DFT results

wurtzite AlAs (P63mc), +2% biaxial strain in the (0001) plane by GW (G₀W₀@PBE) → computed smallest direct gap 2.018 eV; vs observed: unstrained AlAs (zincblende, F-43m): smallest direct gap 2.95 eV (300 K)
Ni₂RuSi₆ (P-3m1, no. 164) by DFT-LDA → density of states within about 0.2 eV of the Fermi level 0.257 states/eV per atom
CrMo₂N₄W (P-3m1, no. 164) by DFT-LDA → volume 9.3 Å³ per atom
MoN (P6₃mc, no. 186) by DFT (PBEsol) → density 7.940 g/cm³, mean distance to the nearest neighbour 1.967 Å, lattice constant a 2.927 Å, lattice constant c 6.199 Å, mean distance from the Mo site to its 4 nearest neighbours 2.018 Å; vs observed: MoN (hexagonal): density 9.18 g/cm³ (theoretical (full) density)
Mo₆NiS₈ (R-3, no. 148) by SevenNet-l3i5 (machine-learned potential) (remark: without LO-TO splitting) → highest zone-center phonon 467 cm⁻¹
hcp La (P63/mmc), started as hcp by WC → computed band gap 0.00 eV; vs observed: La (fcc, Fm-3m): band gap 0 eV (a metal, no gap)
NaO₄Re (I4₁/a, no. 88), +3.6% isotropic strain within the (001) plane by r²SCAN+rVV10 → electron effective mass 4.14 electron masses
AlAs₄Ga₂In (P-4m2, no. 115), ε_[100] = -1.2%, uniaxial by GFN1-xTB (tight binding) → energy relative to the unstrained cell 0.690 meV/atom, uniaxial stress, positive in tension -0.790 GPa
PdPtBiI (P3m1) by DFT (r2SCAN) → volume 23.6 Å³ per atom
TiTaNbC3 (P-3m1), P-3m1 order with 0% unlike pairs by PET-OMat-S (machine-learned potential) → volume 11.0 Å³ per atom
21R-CSi by DFT (PBE) → energy relative to the P63mc structure 0.08 meV/atom
HfO₈TiZr₂ (P-42m, no. 111) by WC → volume 10.8 Å³ per atom
defect chalcopyrite CdIn2Te4 (I-4) by DFT (PBE) → volume 36.8 Å³ per atom; vs observed: volume 34.10 Å³/atom (diffraction)
CoPdPt₂Si₄ (Pm, no. 6), +1% isotropic strain within the (100) plane by DFT (PBE) → longest distance from Pt to its first shell of neighbours 2.977 Å, strain normal to the (100) plane -0.831 %
HfN₄V₃ (Cmmm, no. 65) by DFT (PBE) (remark: doubtful: it includes the strain energy of another functional's geometry) → formation energy -1.33 eV per atom
HfZrTi2NbN5 (Imm2) by DFT (r2SCAN) → volume 10.8 Å³ per atom